DFT results

1. S2SiTi in Pmm2, uniaxial strain ∥ [100]: +1.5%: TPSS (remark: doubtful: it includes the strain energy of another functional's geometry) strain energy -0.793 meV per atom
2. SnGe in F-43m: PET-OMat-S (machine-learned potential) V/N 30 Å³ per atom
3. SeTe2Zn3 in P-3m1: AM05 heat of formation -0.2 eV atom⁻¹
4. NbAs in I41md: r2SCAN meta-GGA V/N 18 Å³ per atom; vs experiment: volume 17.39 Å³/atom (diffraction)
5. HfVN2 in P4/mmm: DFT (PBE) (remark: not the ground state) single-crystal elastic constant C12 200.7 GPa, single-crystal elastic constant C13 83.64 GPa, single-crystal elastic constant C33 547.6 GPa, single-crystal elastic constant C44 116.2 GPa, max. atomic spin moment m_s 1.350 Bohr magnetons, Poisson's ratio ν_H in the Hill approximation 0.241
6. titanium tungsten germanide (TiWGe) in P-62m: DFT (PBEsol) DOS within ~0.2 eV of E_F 0.894 states/eV per atom
7. TiGa3 intermetallic in Pm-3m: DFT (PBEsol) minimum optical phonon frequency ω_min at the Γ point (imaginary modes negative) 146.4 1/cm
8. TaW3Ag in Cm: EAM (force field) V/N 17 Å³ per atom
9. hexagonal GaN, +3% (11-20) biaxial strain: SCAN strain energy 24.66 meV per atom, ⟨σ_∥⟩ (tension positive) 11.38 GPa
10. GeO4W in Pnna, -1% (010) biaxial strain: r2SCAN meta-GGA maximum first-shell bond length around tungsten 2.052 Å, strain perpendicular to the (010) plane 0.420 %
11. TiCo2 intermetallic in P6_3/mmc: rVV10 magnetic moment per atom 0.3 Bohr magnetons per atom
12. FeHO2 in Cm: vdW-DF-C09 max. atomic spin moment m_s 3.625 Bohr magnetons; vs experiment: FeHO2 (Pnma): ordered moment 3.64 μB (for Fe, 64.8 K, neutron powder diffraction)
13. CHf2Mo3N3Si in Imm2: PET-MAD-S 1.6 (machine-learned potential) (remark: without LO-TO splitting) highest Γ-point phonon frequency 671 1/cm
14. hcp Lu: DFT (PBE) V/N 29 Å³ per atom; vs experiment: volume 29.69 Å³/atom (diffraction)
15. defect chalcopyrite CdGa2Se4: DFT (PBEsol) electron effective mass m* 0.13 mₑ; vs experiment: electron mass 0.14 m_e (single crystal, 13 K, analysis of measured exciton spectra)
16. AlAsGa3Sb3 in P3m1: DFT (PBE) a 4.309 Å, lattice constant c 14.20 Å, ρ_calc 4.918 g/cm3, mean NN distance 2.616 Å
17. B2Na4O5 in C2/c, +2% (100) biaxial strain: DFT (PBE) (remark: without LO-TO splitting) highest Γ-point phonon frequency 1322 1/cm
18. CrSi2 in P6422, +2.4% uniaxial strain along [0001]: DFT (PBEsol) harmonic average of the effective mass of holes over crystal directions 1.106 mₑ, strain energy 7.479 meV per atom, applied uniaxial stress (σ > 0 for tension) 8.489 GPa; vs experiment: unstrained CrSi2 (C40, P6222): hole mass 3.2 m_e (density-of-states)
19. In3SbPAs in P3m1: DFT (PBE) (remark: doubtful) single-crystal elastic constant C44 21.09 GPa, Poisson's ratio ν_H in the Hill approximation 0.302, theoretical Vickers hardness (H_v, empirical model) 3.160 GPa, v_L (polycrystal) 3.785 km/s, speed of sound (shear waves, polycrystal) 2.016 km/s, Debye temperature Θ_D from the average sound velocity 214.0 K
20. niobium titanium oxide (NbTi3O8) in C2/m, +1.5% (001) biaxial strain: PET-OMat-S (machine-learned potential) strain energy 4.322 meV per atom, ⟨σ_∥⟩ (tension positive) 4.178 GPa
21. Cl2MoSb2Ta in P-6m2: PBE+D3(BJ) DOS within ~0.2 eV of E_F 0.594 states/eV per atom
22. zirconium titanium nitride (ZrTiN2) in P3m1: DFT (PBEsol) DOS within ~0.4 eV of E_F 0.363 states/eV per atom
23. Nb2HfSi6 in C222: PET-OMat-S (machine-learned potential) minimum optical phonon frequency ω_min at the Γ point (imaginary modes negative) 108.8 1/cm
24. AsGa2P in Cm: DFT (PBEsol) V/N 22 Å³ per atom
25. CNb2O in P3m1: DFT (PBE) calculated electronic band gap 0.0 eV
26. magnesium zinc oxide (MgZn4O5) in C2/m, -1.5% (001) biaxial strain: r2SCAN meta-GGA V/N 9 Å³ per atom
27. Co2P in Pnma: DFT (PBEsol) a 5.411 Å, unit-cell parameter b 3.469 Å, lattice constant c 6.532 Å, ρ_calc 8.064 g/cm3, mean NN distance 2.164 Å, d_min(Co–first shell) 2.127 Å; vs experiment: a = 5.646, b = 3.513, c = 6.608 Å (diffraction, on the paper's own axes), density 7.55 g/cm³ (theoretical density)
28. scandium indium aluminum nitride (ScInAlN3) in I4mm: WC calculated E_g^dir 0.924 eV
29. lead cadmium telluride (PbCdTe2) in P4/mmm: DFT (PBEsol) Fermi velocity averaged over the Fermi surface 5.370 10⁵ m/s
30. BaBrI in F-43m, at a pressure of 4 GPa: optB88-vdW calculated E_g^dir 4.447 eV; vs experiment: BaBrI (Pnma) at ambient pressure: band gap 5.58 eV (measured exciton peak)
31. Ba6N2PSb in P4/mmm: PET-OMat-S (machine-learned potential) (remark: without LO-TO splitting) highest Γ-point phonon frequency 352 1/cm
32. calcium manganese telluride (CaMnTe2) in C2/m, uniaxial strain ∥ [010]: -2.25%: DFT (PBE) max. atomic spin moment m_s 4.247 Bohr magnetons, strain energy 2.830 meV per atom, applied uniaxial stress (σ > 0 for tension) -1.402 GPa